DFT-HSE06 run on BaSnS3 (Pnma, #62) finished: computed least direct gap = 2.01 eV, density = 4.73 g/cm³, energy above competing phases = 24 meV/atom [experimental value: BaSnS3 (monoclinic): density = 4.14 g/cm³ (experimental)]
HSE06 with spin-orbit coupling run on Bi2GeTe4 (R-3m, #166) finished: band gap by HSE06 with spin-orbit coupling = 0.05 eV, inversion energy by HSE06 (negative if inverted) = 0.05 eV
the RPA on the volume (on r2SCAN's orbitals) run on LaP3O9·3H2O (P-6) finished: volume by the RPA = 10.91 Å³ per atom [experimental value: volume = 10.91 Å³/atom (298 K, diffraction)]
r2SCAN+rVV10 run on Ta3S2 (I4/mmm) finished: magnetic moment = 0.00 μB/atom
diffusion Monte Carlo on cohesion (with LDA's fixed nodes, against r2SCAN) run on SbSiTe3 (R-3, #148) finished: correction by diffusion Monte Carlo to the cohesive energy = 0.06 eV per atom
r2SCAN+DMFT at 600 K with a fixed double counting, paramagnetic run on Pd3B (Pnma) finished: paramagnet's gap by DMFT = 0.0 eV, mass enhancement by DMFT = 1.03 [experimental value: band gap = 0 eV (metallic, no gap)]
DFT-r2SCAN run on Sr3MgTa2O9 (P-3m1) finished: density = 6.84 g/cm³, cohesive energy = 6.55 eV/atom
DFT-r2SCAN run on Ho3ScO6(11-23) slab (R-3, #148) finished: surface energy = 1.47 J/m2
DFT-r2SCAN run on magnesium thioaluminate (MgAl2S4) (Pnma, #62) finished: shear modulus = 39 GPa, Young's modulus = 98 GPa
r2SCAN+rVV10 run on Cs2RbAu3As2 (R-3m, #166) finished: shear modulus = 6 GPa, Young's modulus = 17 GPa
DFT-r2SCAN run on InNbO3 (R-3) finished: computed band gap = 1.08 eV
diffusion Monte Carlo on cohesion (with LDA's fixed nodes) run on CN (P63/mmc, #194) finished: cohesive energy by diffusion Monte Carlo = 5.853 eV per atom